DFT results

compound, space group, case, functional, average volume per atom [Å3/atom], expt.
AlTaO4, C2/m, -1.5% uniaxial strain along [010], r2SCAN, 11.7, unstrained AlTaO4 (C2/m): volume 11.73 Å³/atom (diffraction)
SnCdCu2O4, "P-3m1, No. 164", at 20 GPa, MACE-MPA-0 (machine-learned potential), 12.9, -
ZrSiO4, P21, -, MACE-MPA-0 (machine-learned potential), 17.9, ZrSiO4 (I41/amd): volume 10.90 Å³/atom (diffraction)
Sn3MoS8, "R-3m, No. 166", -, r2SCAN, 23.3, -
Sn3PtS8, P-3m1, -, rVV10, 22.4, -
SnPbO2, "R3m, No. 160", +1.5% (0001) biaxial strain, PET-MAD-S 1.6 (machine-learned potential), 18.9, -
ordered In0.25Ga0.75P, "R3m, No. 160", -1.5% (0001) biaxial strain, PBEsol, 20.9, -
Bi2O2Te, R3m, at 2 GPa, optB88-vdW, 21.7, -
PbTiBa2O6, "Amm2, No. 38", -, PBE, 15.1, -
TaAlSn2O6, "P4/mmm, No. 123", -, rSCAN, 12.0, -
TaSb2VO10, "Amm2, No. 38", -, PBEsol, 15.9, -
TiNb4CN4, "R3m, No. 160", at 5 GPa, PET-OMat-S (machine-learned potential), 10.7, -
cubic perovskite AlYO3, -, at 2.5 GPa, PBEsol, 9.9, AlYO3 (P63/mmc) at ambient pressure: volume 12.34 Å³/atom (diffraction)
Y2Sc3N5, "I4/mmm, No. 139", -, PBEsol, 12.5, -
NiCoWMn, "Fmmm, No. 69", -, PET-OMAD-S (machine-learned potential), 11.5, -
MoNb7N8, "Pmm2, No. 25", +0.8% (010) biaxial strain, PBE, 10.8, -